DFT results

LDA predicts that CdSiF6 [Fm-3m] has an isotropic shear modulus μ (Hill approximation) of 26.75 GPa, a modulus of elasticity (Hill average) of 73.38 GPa, an elastic tensor component C11 of 219.9 GPa, an elastic tensor component C12 of 32.60 GPa and an elastic tensor component C44 of 7.35 GPa.
MACE-MPA-0 (machine-learned potential) predicts that AlIrPt2Co2 [P4mm] has an isotropic shear modulus μ (Hill approximation) of 96.92 GPa, a modulus of elasticity (Hill average) of 254.5 GPa, an elastic tensor component C11 of 368.9 GPa, an elastic tensor component C12 of 125.5 GPa, an elastic tensor component C13 of 194.6 GPa and an elastic tensor component C33 of 274.3 GPa.
SevenNet-0 (machine-learned potential) predicts that AlPt2MgCa [I-4m2] has an isotropic shear modulus μ (Hill approximation) of 22.33 GPa, a modulus of elasticity (Hill average) of 62.35 GPa, an elastic tensor component C11 of 106.7 GPa, an elastic tensor component C12 of 82.87 GPa, an elastic tensor component C13 of 96.55 GPa and an elastic tensor component C33 of 185.5 GPa.
PET-OMat-S (machine-learned potential) predicts that Ba4SiGeS4Se4 [Pm] has an isotropic shear modulus μ (Hill approximation) of 14.23 GPa, a modulus of elasticity (Hill average) of 36.25 GPa, a largest normal-mode wavenumber at the simulation cell's Brillouin-zone center of 499.5 cm^-1, a Poisson's ratio (Hill) of 0.274, a longitudinal wave speed cL in a polycrystal of 3.262 km/s and a speed of sound (shear waves, polycrystal) of 1.821 km/s.
In experiments on In4Se3 (Pnnm), the Young's modulus is 47 GPa (ultrasonic pulse-echo). PET-MAD-S 1.6 (machine-learned potential) gives In4Se3 [R-3m] an isotropic shear modulus μ (Hill approximation) of 18.42 GPa, a modulus of elasticity (Hill average) of 48.41 GPa, an elastic tensor component C11 of 69.50 GPa, an elastic tensor component C12 of 28.81 GPa, an elastic tensor component C13 of 33.13 GPa and an elastic tensor component C33 of 61.46 GPa.
PET-OMat-S (machine-learned potential) gives Cu7Ir [Fm-3m] an isotropic shear modulus μ (Hill approximation) of 55.79 GPa, a modulus of elasticity (Hill average) of 150.6 GPa, an elastic tensor component C11 of 201.9 GPa, an elastic tensor component C12 of 148.6 GPa, an elastic tensor component C44 of 91.10 GPa and a Poisson's ratio (Hill) of 0.349.
PET-OMat-S+D3(BJ) (machine-learned potential) predicts that TaLiNa2S4 [P-42m] has an isotropic shear modulus μ (Hill approximation) of 3.49 GPa, a modulus of elasticity (Hill average) of 9.42 GPa, an elastic tensor component C11 of 27.77 GPa, an elastic tensor component C12 of 2.50 GPa, an elastic tensor component C13 of 1.72 GPa and an elastic tensor component C33 of 27.38 GPa.
PET-OMat-S (machine-learned potential) predicts that V2W2C3 [Imm2] has an isotropic shear modulus μ (Hill approximation) of 158.5 GPa, a modulus of elasticity (Hill average) of 400.5 GPa, a Poisson's ratio (Hill) of 0.263, a longitudinal wave speed cL in a polycrystal of 6.677 km/s, a speed of sound (shear waves, polycrystal) of 3.785 km/s and a Debye temperature (elastic) of 566.2 K.
MACE-MPA-0 (machine-learned potential) gives AgNaS [P4/nmm] an isotropic shear modulus μ (Hill approximation) of 20.53 GPa, a modulus of elasticity (Hill average) of 52.83 GPa, an elastic tensor component C11 of 73.83 GPa, an elastic tensor component C12 of 17.40 GPa, an elastic tensor component C13 of 28.99 GPa and an elastic tensor component C33 of 73.67 GPa.
PET-OMAD-S (machine-learned potential) predicts that MgRh2Ca2 [Immm] has an isotropic shear modulus μ (Hill approximation) of 27.47 GPa, a modulus of elasticity (Hill average) of 72.56 GPa, a Poisson's ratio (Hill) of 0.321, a longitudinal wave speed cL in a polycrystal of 4.584 km/s, a speed of sound (shear waves, polycrystal) of 2.355 km/s and a Debye temperature (elastic) of 285.5 K.
PET-MAD-S 1.6 (machine-learned potential) gives ZnIrNb [P-6m2] an isotropic shear modulus μ (Hill approximation) of 57.93 GPa, a modulus of elasticity (Hill average) of 158.2 GPa, an elastic tensor component C11 of 347.4 GPa, an elastic tensor component C12 of 175.2 GPa, an elastic tensor component C13 of 89.89 GPa and an elastic tensor component C33 of 368.9 GPa.
MACE-MPA-0 (machine-learned potential) predicts that Ni2PtCoN [P4/mmm] (remark: not the ground state) has an isotropic shear modulus μ (Hill approximation) of 80.08 GPa, a modulus of elasticity (Hill average) of 213.7 GPa, an elastic tensor component C11 of 317.6 GPa, an elastic tensor component C12 of 156.9 GPa, an elastic tensor component C13 of 167.2 GPa and an elastic tensor component C33 of 315.6 GPa.
PBEsol predicts that WTi5Sb2 [P-4m2] has an isotropic shear modulus μ (Hill approximation) of 24.45 GPa, a modulus of elasticity (Hill average) of 69.60 GPa, an elastic tensor component C11 of 227.7 GPa, an elastic tensor component C12 of 120.6 GPa, an elastic tensor component C13 of 98.74 GPa and an elastic tensor component C33 of 269.8 GPa.
CHGNet 0.3.0 (machine-learned potential) predicts that SrGeTa2O8 [C2/m] has an isotropic shear modulus μ (Hill approximation) of 16.23 GPa, a modulus of elasticity (Hill average) of 43.08 GPa, a Poisson's ratio (Hill) of 0.327, a longitudinal wave speed cL in a polycrystal of 3.318 km/s, a speed of sound (shear waves, polycrystal) of 1.683 km/s and a Debye temperature (elastic) of 224.3 K.
MACE-MPA-0 (machine-learned potential) predicts that TaNbCN [Imm2] has an isotropic shear modulus μ (Hill approximation) of 126.7 GPa, a modulus of elasticity (Hill average) of 338.2 GPa, a Poisson's ratio (Hill) of 0.335, a longitudinal wave speed cL in a polycrystal of 6.810 km/s, a speed of sound (shear waves, polycrystal) of 3.393 km/s and a Debye temperature (elastic) of 504.9 K.
Stillinger-Weber (force field) predicts that ZnHgSTe [R3m] has an isotropic shear modulus μ (Hill approximation) of 23.38 GPa, a modulus of elasticity (Hill average) of 63.03 GPa, an elastic tensor component C11 of 106.2 GPa, an elastic tensor component C12 of 56.64 GPa, an elastic tensor component C13 of 48.84 GPa and an elastic tensor component C33 of 102.2 GPa.
PET-MAD-S 1.6 (machine-learned potential) gives ordered Ta0.5Nb0.5C [P-6] an isotropic shear modulus μ (Hill approximation) of 137.1 GPa, a modulus of elasticity (Hill average) of 349.9 GPa, an elastic tensor component C11 of 413.6 GPa, an elastic tensor component C12 of 208.0 GPa, an elastic tensor component C13 of 127.8 GPa and an elastic tensor component C33 of 600.8 GPa.
PET-OMAD-S (machine-learned potential) gives Rb2MgGeTe4 [I-42m] an isotropic shear modulus μ (Hill approximation) of 10.61 GPa, a modulus of elasticity (Hill average) of 26.53 GPa, an elastic tensor component C11 of 30.77 GPa, an elastic tensor component C12 of 9.85 GPa, an elastic tensor component C13 of 8.67 GPa and an elastic tensor component C33 of 44.87 GPa.
revPBE0 gives Zn2Cd2SSeTe2 [Fmm2] an isotropic shear modulus μ (Hill approximation) of 20.27 GPa, a modulus of elasticity (Hill average) of 53.33 GPa, a largest normal-mode wavenumber at the simulation cell's Brillouin-zone center of 253.7 cm^-1, an energy relative to the composition-weighted average of Cd4SSeTe2 and Zn4SSeTe2 in their I-42m forms of 11.98 meV per atom, a Poisson's ratio (Hill) of 0.316 and a longitudinal wave speed cL in a polycrystal of 3.782 km/s.
MACE-MPA-0+D3(BJ) (machine-learned potential) predicts that AgSr2LiO4 [P4/mmm] has an isotropic shear modulus μ (Hill approximation) of 49.78 GPa, a modulus of elasticity (Hill average) of 125.3 GPa, an elastic tensor component C11 of 216.4 GPa, an elastic tensor component C12 of 47.12 GPa, an elastic tensor component C13 of 26.07 GPa and an elastic tensor component C33 of 158.7 GPa.
PBEsol predicts that Ba2BiSbO5 [P21] has an isotropic shear modulus μ (Hill approximation) of 26.58 GPa, a modulus of elasticity (Hill average) of 68.61 GPa, a largest normal-mode wavenumber at the simulation cell's Brillouin-zone center of 628.5 cm^-1, an energy relative to the composition-weighted average of Ba2Bi2O5 and Ba2Sb2O5 in their P21/c forms of -7.367 meV per atom, a Poisson's ratio (Hill) of 0.291 and a longitudinal wave speed cL in a polycrystal of 3.561 km/s.
PET-OMAD-S (machine-learned potential) predicts that Y2SiS [R-3m] has an isotropic shear modulus μ (Hill approximation) of 45.13 GPa, a modulus of elasticity (Hill average) of 112.3 GPa, an elastic tensor component C11 of 123.8 GPa, an elastic tensor component C12 of 40.83 GPa, an elastic tensor component C13 of 52.31 GPa and an elastic tensor component C33 of 120.2 GPa.
PBEsol gives ZnNi5V4O16 [C2/m] an isotropic shear modulus μ (Hill approximation) of 64.24 GPa, a modulus of elasticity (Hill average) of 167.8 GPa, a largest normal-mode wavenumber at the simulation cell's Brillouin-zone center of 833.0 cm^-1, a maximum local spin moment of 1.486 Bohr magnetons, an energy relative to the composition-weighted average of Zn3V2O8 and Ni3V2O8 in their Cmce forms of 2.471 meV per atom and a Poisson's ratio (Hill) of 0.306.
PET-OMAD-S (machine-learned potential) gives RbCsY2Se4 [P-6m2] an isotropic shear modulus μ (Hill approximation) of 22.06 GPa, a modulus of elasticity (Hill average) of 55.28 GPa, an elastic tensor component C11 of 64.35 GPa, an elastic tensor component C12 of 23.08 GPa, an elastic tensor component C13 of 22.80 GPa and an elastic tensor component C33 of 70.26 GPa.